First-principles data

r²SCAN gives dicobalt diphosphate(010) surface (space group P2₁/c, #14) (d_slab = 14.5 Å) (remark: not the ground state) a largest spin moment on one atom of 2.670 μB.
PBEsol gives Ta replacing Zr (Ta_Zr) in InTiZr₂ (space group P4/mmm, #123) (site fraction 1/16) a substitution energy of 0.65 eV.
PBEsol predicts that a (11-20) film of KCuCl2 (about 10 Å thick (on the ordered crystal's own axes), with Rb for the outermost K) has an electron affinity of 2.05 eV.
HSE06 predicts that Bi substituting for Ta (site 1 of 2) in Ta2TiSiC4 (space group P3m1) (1 in 8) has a substitution energy of 4.62 eV.
SevenNet-l3i5 (machine-learned potential) predicts that AlAg₂Y (space group Fm3̄m, #225) has a volume of 20.1 Å³ per atom.
B3PW91 gives a neutral Al-on-In antisite (Al_In) (site 1 of 3) in Al₅In₃PAs₇ (space group R3m, #160) (48-atom simulation cell) a computed widest gap near the Fermi level of 1.914 eV and a computed gap between filled and empty levels of 1.914 eV.
r²SCAN predicts that Zr substituting for Ti in TiWMn4 (space group F-43m) (1 in 4) has a lattice constant a of 6.683 Å, a mean distance from the doped site to its 16 nearest neighbours of 2.844 Å and a change in volume per atom of 1.706 %.
PBEsol predicts that Zn replacing Cd (Zn_Cd) (6-fold site) in Cd₅Au₃ (space group C2/c, #15) (site fraction 1/20) has a substitution energy of -0.12 eV.
vdW-DF-cx+U gives P replacing O (P_O) in fluorite-type americium(IV) oxide (site fraction 1/16) a net spin moment of the cell of 40.36 μB and a largest spin moment on one atom of 5.719 μB.
HISS gives a sheet of GeS (space group P63mc) (2 layers) a computed smallest direct gap of 2.637 eV. Experiment gives bulk GeS (Pnma) a smallest direct gap of 1.7 eV (single crystal, 20 K, photoreflectance).
PBEsol predicts that Ge3Sn3Pb2 (space group C2) has an energy of formation of 0.14 eV per atom.
r²SCAN gives NiPdPtFe (space group I4̄m2, #119) a lattice constant a of 3.858 Å and a lattice constant c of 7.203 Å.
MGGAC gives Sn₄Ge₁₀SiC (space group P1, #1) (remark: doubtful: the gap is so narrow that the bands may be inverted) a hole mass (harmonic mean over directions) of 0.090 m_e.
HSE06 gives GeSb₄STe₆ (space group P3̄m1, #164) a computed widest gap near the Fermi level of 0.417 eV and a computed gap between filled and empty levels of 0.417 eV.
optB88-vdW predicts that a two-dimensional (2D) nanosheet of MoSSe (space group R3m, #160) (layer count 1) has a cleavage energy of 0.43 J/m².
HSE06 gives Al₅GaNi₆(010) surface (space group Cmmm, #65) (d_slab = 18.3 Å) a density of states within about 0.2 eV of the Fermi level of 0.313 states/eV per atom.
r²SCAN+SOC predicts that NbTi₂CN₂(110) surface (space group I4mm, #107) (d_slab = 8.6 Å) has a surface energy of 1.56 J/m².
PBEsol predicts that P replacing Se (P_Se) (5-fold site) in Y₂CaSe₄ (space group P2/m, #10) (site fraction 1/16) (remark: doubtful) has a net spin moment of the cell of 0.167 μB and a largest spin moment on one atom of 0.068 μB.
PBEsol predicts that PtW₃ (space group Pm3̄n, #223) has a volume of 15.5 Å³ per atom.
LDA gives CrNaK₂H₆ (space group Fm3̄m, #225) a computed widest gap near the Fermi level of 1.720 eV and a computed gap between filled and empty levels of 1.720 eV.
MS-PBEl predicts that the (101) surface of CaRuP (space group P4/nmm) (10.4 Å film) (remark: doubtful: it includes the strain energy of another functional's geometry) has a surface energy of 1.04 J/m².
HISS predicts that Ag₂Au₈Cr (space group P1̄, #2) (remark: not the ground state) has a density of states within about 0.4 eV of the Fermi level of 0.233 states/eV per atom, a spin polarisation near the Fermi level of 3.82 % and a largest spin moment on one atom of 4.240 μB.
optB88-vdW predicts that a neutral Ga vacancy (V_Ga) in Ga₄Pd₃Ba (space group P4/mmm, #123) (32-atom simulation cell) has a density of states within about 0.4 eV of the Fermi level of 0.452 states/eV per atom.
HSE06 predicts that a neutral O vacancy (V_O) (site 1 of 4) in Sn₃HfO₈ (space group P2, #3) (24-atom simulation cell) has a computed widest gap near the Fermi level of 2.786 eV and a computed gap between filled and empty levels of 2.786 eV.
r²SCAN gives Pt₅Rh₂Mo₂(100) surface (space group C2/m, #12) (d_slab = 4.1 Å) a density of states within about 0.2 eV of the Fermi level of 1.248 states/eV per atom.
PBEsol gives the (11-20) surface of SrAuAg (space group P-6m2) (7.1 Å film) a density of states within about 0.2 eV of the Fermi level of 0.314 states/eV per atom.
PBEsol gives AuLa₂Ge (space group Fm3̄m, #225) a volume of 25.6 Å³ per atom.
PBEsol predicts that Pd3Pt9Al4 (space group Amm2) has an energy of formation of -0.71 eV per atom.
r²SCAN+D3(BJ) gives a two-dimensional (2D) nanosheet of Sn₃S₄Se₂ (space group R3, #146) (3 monolayers) (remark: doubtful) an electron affinity of 5.04 eV.
HSE06 predicts that KGeO₆I(112̄0) surface (space group P312, #149) (d_slab = 5.0 Å) has a computed smallest direct gap of 3.119 eV.
r²SCAN gives diindium sulfide(101̄0) surface (space group P31m, #157) (d_slab = 11.4 Å) a surface energy of 0.25 J/m².
optB88-vdW predicts that ZrHfAs₂S₂(100) surface (space group Imm2, #44) (d_slab = 3.6 Å) (remark: doubtful: the gap is so narrow that the bands may be crossed or inverted) has a computed band gap of 0.03 eV.